formula	symmetry	system	experiment	method	remark	result
θ-Ni2Si	P63/mmc	-	Ni2Si (Pnma): band gap = 0 eV (metallic, no gap)	PBEsol+DMFT at 600 K with a fixed double counting, paramagnetic	-	paramagnet's gap by DMFT 0.0 eV; mass enhancement by DMFT 1.31; electronic heat capacity coefficient γ by DMFT, per formula unit 5.0 mJ/(mol K²); largest instantaneous local moment along one axis by DMFT 0.99 μB; paramagnet's largest lasting local moment along one axis by DMFT 0.10 μB
PdSeS	P212121	-	-	r2SCAN+rVV10	-	volume 20.6 Å³ per atom
MgCrO4	C2/m	-	volume = 12.47 Å³/atom (diffraction)	r2SCAN	-	volume 12.3 Å³ per atom
CaAg2SnS4	P-42m	-	-	r2SCAN	-	energy of formation -0.78 eV per atom
SiTeS	C2/m	(1 0 -1) slab	-	r2SCAN	-	surface energy 0.04 J/m²
CaCr2Se4	P2/m	(1 0 -1) slab	-	r2SCAN	may be polar	surface energy 0.60 J/m²
NaCaP	P-62m	-	-	AFQMC on cohesion (against r2SCAN)	-	correction by AFQMC to the cohesive energy -0.10 eV per atom
YSc2O4	Pm	-	-	r2SCAN	-	energy of formation -3.62 eV per atom
Fe3Ni2	P4/mmm	-	Fe0.6Ni0.4 (alloy, Fm-3m): saturation moment per atom = 1.82 μB	r2SCAN	-	net moment 1.95 μB per atom
chalcopyrite ZnGeP2	-	-	linear thermal expansion coefficient = 5 10⁻⁶/K (tetragonal, single crystal, along c), linear thermal expansion coefficient = 7.8 10⁻⁶/K (tetragonal, single crystal, along a)	a learned potential, quasi-harmonic to first order, on a structure that the potential relaxed and DFT didn't	-	mean linear thermal expansion at 300 K by a learned potential 5.5 10⁻⁶/K; mean linear thermal expansion from 300 to 1000 K by a learned potential 6.3 10⁻⁶/K; mean Grüneisen parameter at 300 K by a learned potential 0.77; thermal pressure coefficient at 300 K by a learned potential 1.40 MPa/K; thermal expansion along a at 300 K by a learned potential 6.2 10⁻⁶/K; thermal expansion along b at 300 K by a learned potential 6.2 10⁻⁶/K
Pr2CoC	Cmcm	double counting: fixed, bands: r2scan, kelvin: 600	-	r2SCAN+DMFT at 600 K with a fixed double counting	4f levels left out	magnetic ions' share of the states at the poorer edge of the gap by DMFT, taken as 0 if there is no gap or a wide band sets it 0.00 %
Cu2MgSnTe4	I-4	-	-	r2SCAN+rVV10	-	volume 29.5 Å³ per atom
BaRh2Ge4S6	Pbca	-	-	AMSET (on r2SCAN's bands)	-	mobility of electrons in the cell 34.7 cm²/(V s); mobility of holes in the cell 28.3 cm²/(V s)
LiPr2OsO6	P21/c	-	-	r2SCAN	-	volume 12.3 Å³ per atom
HfNi2Al5	I4/mmm	(0 0 1) slab, no spin	-	r2SCAN	-	surface energy 2.05 J/m²
half-Heusler ZrPtPb	-	-	-	r2SCAN	-	relative energy of the ZrBeSi-type form 319 meV per atom
CaSc2O	R-3m	no spin	-	r2SCAN	-	density 3.00 g/cm³; cohesive energy 4.63 eV/atom; states at Fermi level 0.669 per eV per atom
V3MoO6	R3	double counting: fixed, bands: r2scan, kelvin: 600	-	r2SCAN+DMFT at 600 K with a fixed double counting	-	magnetic ions' share of the states at the poorer edge of the gap by DMFT, taken as 0 if there is no gap or a wide band sets it 0.00 %
ZrFe4As2	P42/mnm	-	-	r2SCAN	-	largest atomic moment 2.63 μB; magnetisation 1.16 T; size of the spin polarisation at Fermi level 52 %; lead of parallel spins over the best other order 53 meV per magnetic atom
NaCl-type SrO	-	-	cohesive energy = 5.18 eV per atom (with the zero-point motion left in, extrapolated to 0 K, from enthalpies of formation and atomisation)	AFQMC on cohesion (with the RPA's size correction)	-	cohesive energy by AFQMC 5.21 eV per atom; share of the cohesive energy that comes from correlation 36.2 %
Ni3CdN	Pm-3m	-	volume = 11.40 Å³/atom (diffraction)	r2SCAN	-	volume 11.1 Å³ per atom
Na2MnGeS4	I-4	-	-	HSE06	-	net moment 0.00 μB per atom
Sc3Au4Zn2	Amm2	(1 1 1) slab	-	r2SCAN	-	surface energy 1.27 J/m²
Y2NICl2	C2/m	-	-	HSE06	-	computed least direct gap 2.89 eV; computed band gap with spin-orbit coupling 2.74 eV
Ti3V	Fm-3m	-	-	r2SCAN	-	net moment 0.07 μB per atom
Co2GaAl	Fm-3m	-	-	r2SCAN with spin-orbit coupling in second variation	-	orbital moment of the most magnetic atom in r2SCAN 0.023 μB
C6H4P4N2F8	P-1	-	volume = 14.15 Å³/atom (100 K, diffraction)	r2SCAN+D4	-	volume 13.5 Å³ per atom
La12Ni6Pb	Im-3	-	-	r2SCAN	-	net moment 0.00 μB per atom
Ho2Th	Immm	(0 5 1) slab	-	r2SCAN	-	surface energy 1.10 J/m²
ScMoSi	P-62m	(10-11) surface	-	r2SCAN	-	surface energy 2.05 J/m²
inverse Heusler Fe2CoAl	-	(1 1 0) slab	-	r2SCAN	-	work function 4.72 eV
PbMg2Cl6	P-31m	-	-	AFQMC on cohesion (with the RPA's size correction)	-	cohesive energy by AFQMC 3.552 eV per atom; share of the cohesive energy that comes from correlation 29 %